Computed values

compound & symmetry & system & method & volume [Å³/atom] & measured \\
\hline
Ga2SbAs & #25 & +2% biaxial strain parallel to (001) & MACE-MPA-0 (machine-learned potential) & 27.1 & - \\
TiHfCuP3 & #25 & - & GGA-PBEsol & 15.0 & - \\
Al3Ga3Fe2 & #10 & +0.5% biaxial strain parallel to (001) & GGA-PBE & 16.1 & - \\
Sc2Ge2Te5 & #164 & -1.5% biaxial strain parallel to (0001) & rev-vdW-DF2 & 28.0 & - \\
HgCdCs2Cl6 & #225 & - & PET-MAD-S 1.6 (machine-learned potential) & 29.7 & - \\
CeLaBr6 & #174 & - & PET-OMat-S (machine-learned potential) & 32.0 & - \\
NbSiC2 & #115 & - & GGA-PBEsol & 12.2 & - \\
Sn2SrAs2 & #166 & +0.8% biaxial strain parallel to (0001) & MACE-MPA-0 (machine-learned potential) & 28.7 & unstrained Sn2SrAs2 (R-3m): volume 27.27 Å³/atom (diffraction) \\